(112̄0)-oriented MoRu surface (P6̄m2), 8.2 Å film; r2SCAN meta-GGA; surface energy 2.7 J/m²
sodium hydroxide (NaOH) (Pbcm), neutral H vacancy (V_H), 24-atom cell, from the pure elements; DFT (PBEsol); E_form 2.9 eV
(100)-oriented TlSe-type thallium indium disulfide surface (I4/mcm), 15.5 Å film; DFT (PBEsol); computed minimum vertical band gap 0.869 eV [experimental value: bulk TlInS2 (layered, C2/c): smallest direct gap = 2.58 eV (10 K, absorption and reflection spectroscopy)]
GeSb₂S₂Te₂ (R3m), atomically thin sheet, 1 layer; HSE03 (remark: doubtful); ionization potential (IP) 6.5 eV
Y₂TaNbO₈ (C2); r2SCAN meta-GGA; density 6.533 g/cm³; average nearest-neighbor distance ⟨dNN⟩ 1.956 Å; a-axis length 7.027 Å; length of lattice vector b 10.97 Å; c lattice constant 5.073 Å; conventional unit cell angle β 131.1 deg
(110)-oriented CoNiSi₂ surface (Pmm2), 8.7 Å film; DFT (PBE); average nearest-neighbor distance ⟨dNN⟩ 2.310 Å; slab thickness between the outermost nuclei 6.708 Å; minimum interatomic distance 2.245 Å
VCrBr₅Cl, atomically thin sheet; DFT (PBE); maximum local spin moment 2.750 μ_B
TiVO₄ (P4̄2₁m); r2SCAN+D3(BJ)-ATM; density of states within about 0.4 eV of the Fermi energy 0.351 states/eV per atom; degree of spin polarisation around EF 99.51 %; maximum local spin moment 0.805 μ_B
K₄ZnP₂ (R3̄m), under +1% of biaxial strain in the (0001) plane; PBE0; computed largest Eg near the Fermi energy 2.450 eV; computed gap between the highest occupied and lowest unoccupied levels 2.450 eV
(001)-oriented FeB-type lanthanum monosilicide surface (Pnma), 8.9 Å film; DFT-LDA; WF 3.5 eV
rhombohedral potassium niobate (R3m), substitutional Ta impurity at the Nb site (Ta_Nb), 1 in 7; DFT (PBE); a-axis length 5.730 Å; c lattice constant 7.048 Å; mean dopant–neighbour distance over the 3 closest atoms 1.921 Å; relative change in volume per atom -0.347 %
(110)-oriented CoCuAs₄ surface (P1̄), 11.6 Å film; DFT (PBE); WF 4.8 eV
Al2GaP2As (Imm2), (010) surface, 3.9 Å film; RPBE+D3; computed minimum vertical band gap 2.172 eV
(110)-oriented tetragonal silver indium selenide surface, 8.8 Å film; PBEsol+D3(BJ) (remark: doubtful: it includes the strain energy of another functional's geometry); surface energy 0.6 J/m²
CoNiSi₄ (R3̄m), substitutional Ir impurity at the Ni site (Ir_Ni), 1 in 4; r2SCAN meta-GGA (remark: doubtful: it includes the strain energy of another functional's geometry); substitution energy E_sub -0.1 eV
Ni₃Fe (I4/mmm), substitutional Pt impurity at the Ni site (Pt_Ni) (site 1 of 2), 1 in 24; DFT (PBEsol); substitution energy E_sub -0.2 eV